Calculated properties

Q: What does DFT-PBEsol give for Cs3As5O9 (P31m)?
A: The lowest optical-branch frequency at the BZ center (negative for an imaginary mode) is -28.90 1/cm, the ⟨ε∞⟩ is 3.189, the static refractive index n(0) averaged over directions is 1.786 and the ne − no is -0.149.

Q: What does DFT (LDA) give for SiC (carborundum) (P6̄m2, hexagonal) (+2% strain applied along the [11̄00] axis)?
A: The lowest optical-branch frequency at the BZ center (negative for an imaginary mode) is 65.64 1/cm.

Q: What does GFN1-xTB (tight binding) give for GaInPAs (R3m, rhombohedral)?
A: The lowest optical-branch frequency at the BZ center (negative for an imaginary mode) is 34.79 1/cm.

Task: estimate the PBE+D3(BJ) result for TiS2 (P-3m1) (+1.2% uniaxial strain along [1-100]).
Answer: lowest optical-branch frequency at the BZ center (negative for an imaginary mode) 160.7 1/cm

Q: What does PET-OMAD-S (machine-learned potential) give for BiLiSe₃ (R3̄c, rhombohedral)?
A: The lowest optical-branch frequency at the BZ center (negative for an imaginary mode) is -79.42 1/cm.

Q: What does MACE-MPA-0 (machine-learned potential) give for InZn₂PO₂ (I4/mmm, tetragonal)?
A: The lowest optical-branch frequency at the BZ center (negative for an imaginary mode) is -47.68 1/cm.

Task: estimate the DFT-r2SCAN result for a two-dimensional crystal of SnSeTe (biaxial strain ε∥ = +1.2%).
Answer: lowest optical-branch frequency at the BZ center (negative for an imaginary mode) 86.45 1/cm

Q: What does PW91 give for TiO₂ (titanium(IV) oxide) (P3₂21, trigonal) (-0.8% (0001) biaxial strain)?
A: The lowest optical-branch frequency at the BZ center (negative for an imaginary mode) is -56.23 1/cm.

Task: estimate the PET-OMat-S+D3(BJ) (machine-learned potential) result for β-gallium monoselenide (P6₃/mmc, hexagonal).
Answer: lowest optical-branch frequency at the BZ center (negative for an imaginary mode) 18.28 1/cm

Q: What does GFN1-xTB (tight binding) give for ordered Si₀.₅Ge₀.₅ (Pmna, orthorhombic)?
A: The lowest optical-branch frequency at the BZ center (negative for an imaginary mode) is 64.56 1/cm.

Task: estimate the MACE-MPA-0 (machine-learned potential) result for ZrCa₂GeO₆ (Amm2, orthorhombic) (remark: doubtful: it relaxed to a cell whose proportions differ from the given one's by over 8%).
Answer: lowest optical-branch frequency at the BZ center (negative for an imaginary mode) -50.86 1/cm

Q: What does MACE-MPA-0 (machine-learned potential) give for CoPd (P-6m2)?
A: The lowest optical-branch frequency at the BZ center (negative for an imaginary mode) is 125.1 1/cm.

Q: What does DFT (LDA) give for Si₂N₂O (disilicon dinitride oxide) (Cmc2₁, orthorhombic) (+2.4% strain applied along the [100] axis)?
A: The lowest optical-branch frequency at the BZ center (negative for an imaginary mode) is 184.7 1/cm, the ⟨ε∞⟩ is 3.377 and the static refractive index n(0) averaged over directions is 1.838.
Experimentally, unstrained Si2N2O (Cmc21) has a refractive index of 1.74 (at 589 nm, least principal value).

Task: estimate the DFT-r2SCAN result for SnHf₂GeO₈ (Immm, orthorhombic).
Answer: lowest optical-branch frequency at the BZ center (negative for an imaginary mode) 56.47 1/cm

Q: What does SevenNet-l3i5 (machine-learned potential) give for Cu2SnGeO6 (R3)?
A: The lowest optical-branch frequency at the BZ center (negative for an imaginary mode) is 97.17 1/cm.

Q: What does DFT-r2SCAN give for MgS (P63mc)?
A: The lowest optical-branch frequency at the BZ center (negative for an imaginary mode) is 36.73 1/cm, the ⟨ε∞⟩ is 3.760, the static refractive index n(0) averaged over directions is 1.939 and the ne − no is 0.005.
Experimentally, MgS (Fm-3m) has a refractive index of 2.271 (at 589 nm, 298 K). Experimentally, MgS (rock salt, Fm-3m) has an electronic permittivity of 5.1.

Q: What does PET-OMAD-S (machine-learned potential) give for ordered Sn₀.₂₅Si₀.₇₅ (R3m, rhombohedral) (lattice fixed to that of GeSi₃)?
A: The lowest optical-branch frequency at the BZ center (negative for an imaginary mode) is 21.82 1/cm.

Q: What does MACE-MPA-0 (machine-learned potential) give for PbHfCa₂O₆ (P4/mmm, tetragonal)?
A: The lowest optical-branch frequency at the BZ center (negative for an imaginary mode) is -167.1 1/cm.

Q: What does GFN1-xTB (tight binding) give for wurtzite AlP (P63mc)?
A: The lowest optical-branch frequency at the BZ center (negative for an imaginary mode) is 94.17 1/cm.

Q: What does DFT-PBE give for α-Ti (P63/mmc) (+1.5% uniaxial strain along [1-100], other dimensions held)?
A: The lowest optical-branch frequency at the BZ center (negative for an imaginary mode) is 133.4 1/cm.

Task: estimate the PET-OMat-S (machine-learned potential) result for Al₅Rh₄Co (P4/m, tetragonal).
Answer: lowest optical-branch frequency at the BZ center (negative for an imaginary mode) 132.0 1/cm

Task: estimate the PET-OMAD-S (machine-learned potential) result for full-Heusler SnFe₂Ti (-1.5% (001) biaxial strain).
Answer: lowest optical-branch frequency at the BZ center (negative for an imaginary mode) 223.0 1/cm

Task: estimate the DFT (LDA) result for BN (Fmm2) (+1.5% biaxial strain in the (010) plane).
Answer: lowest optical-branch frequency at the BZ center (negative for an imaginary mode) 764.1 1/cm

Q: What does DFT-r2SCAN give for Bi₂Mg₂Ca (P3̄m1, trigonal) (+1% axial strain along [11̄00] at fixed cross-section)?
A: The lowest optical-branch frequency at the BZ center (negative for an imaginary mode) is 57.93 1/cm.